Simulation summary

compound & space group & case & functional & remark & result & experiment \\
\hline
GaAl3N3P & Cm & +1.5% isotropic strain within the (010) plane & DFT-r2SCAN & - & unit-cell edge length a 12.35 Å; lattice parameter b 3.281 Å; lattice parameter c 5.824 Å; ρ 3.535 g/cm3; average nearest-neighbor distance 1.972 Å; shortest P nearest-neighbour distance 2.215 Å & - \\
KCd2InSe4 & I-42m & +1% isotropic strain within the (001) plane & MACE-MPA-0 (machine-learned potential) & doubtful: it relaxed to a cell whose proportions differ from the given one's by over 8% & atomic volume 32.5 Å³/atom & - \\
Sr2Fe2OS2Cl2 & I4/mmm & - & MACE-MPA-0 (machine-learned potential) & - & K_0 54 GPa & - \\
Mg2CuZnO4 & Pmm2 & - & DFT-HSE06 & - & N(E) within ~0.2 eV of E_F 0.073 states/eV per atom & - \\
SrMg2Sn2 & I4/mmm & uniaxial [110] strain of -1.2% & DFT-r2SCAN & - & computed band gap 0.00 eV & - \\
strontium monoaluminate (SrAl2O4) & Pnma & at 10 GPa & DFT-PBEsol & - & lowest Γ-point phonon frequency excluding acoustic modes (imaginary reported as negative) 112.7 1/cm; ε_∞ (isotropic average) 3.669; direction-averaged n(0) 1.915 & SrAl2O4 (P21) at ambient pressure: refractive index = 1.649 (at 589 nm, least principal value) \\
V3S2 & I4/mmm & - & r2SCAN+D3(BJ) & - & N(E) within ~0.2 eV of E_F 0.636 states/eV per atom; isotropic shear modulus μ (Hill approximation) 63.95 GPa; VRH-averaged elastic modulus E 153.7 GPa; elastic stiffness coefficient c11 346.1 GPa; elastic stiffness coefficient c12 87.56 GPa; elastic stiffness coefficient c13 20.59 GPa & - \\
ScAlN2 & P2/m & - & DFT (LDA) & - & atomic volume 9.5 Å³/atom & - \\
Ga2Al3P3N2 & R3m & - & DFT-HSE06 & doubtful: the gap is so narrow that the bands may be inverted & hole effective mass (harmonic mean over directions) 0.308 m₀ & - \\
Mg2CdHgSe4 & I-4 & - & AM05 & - & K_0 50 GPa & - \\
sodium nitrite (NaNO2) & Imm2 & at 5 GPa & DFT-PBEsol & - & lowest Γ-point phonon frequency excluding acoustic modes (imaginary reported as negative) 168.0 1/cm & - \\
Na4HClBr2 & P2/m & - & DFT (LDA) & - & computed band gap 3.57 eV & - \\
η-trimanganese dinitride & - & uniaxial [001] strain of -0.8% & DFT-HSE06 & - & N(E) within ~0.4 eV of E_F 0.153 states/eV per atom; maximum site-projected spin moment 3.914 μ_B; strain-induced change in total energy 0.774 meV per atom; uniaxial stress (tension positive) -2.730 GPa & unstrained Mn3N2 (I4/mmm): ordered moment = 3.4 μB (for Mn, 11 K, neutron powder diffraction) \\
GaAlAs2 & P3m1 & +0.5% isotropic strain within the (0001) plane & PBEsol on HSE06 bands with spin–orbit coupling & doubtful & hole mobility μ_h normal to the plane of strain at room temperature 179.2 cm2/V·s & - \\
BaB2GeO6 & R-3 & uniaxial [0001] strain of +0.75% & DFT-PBEsol & - & computed E_g^dir 4.631 eV & - \\
LuScHf2Ge8 & Cm & - & DFT-HSE06 & - & computed band gap 0.00 eV & - \\